C5H4ClN2O2Rh (P21/c): theory against experiment

Volume: calculated: r2SCAN+rVV10 12.71 Å³/atom | measured: 13.30 Å³/atom (180 K, diffraction)